Simulation summary

At the r2SCAN level, VTaC2 [P-6] (remark: doubtful: the average over energy may be far from the value at the Fermi level itself, and can even change the other way) shows a density of states N(E) averaged over approximately EF ± 0.4 eV of 0.442 states/eV per atom. At the PBE level, InScNP [P3m1] (+0.75% biaxial strain in the (0001) plane) (remark: without LO-TO splitting) shows an ω_max(Γ) of 458 cm-1. According to PBEsol, the aluminum tungsten hafnium nitride Al2WHfN4 [P3m1] has a cell volume per atom of 9.8 Å^3/atom. At the PET-OMat-S (machine-learned potential) level, the lithium carbide LiC [Fm-3m] shows a formation energy of 1.88 eV atom⁻¹. Experimentally, Li2C2 (Immm) has a formation enthalpy of -59.4 kJ/mol (give or take 0.022, at 298 K, from the heat of hydrolysis).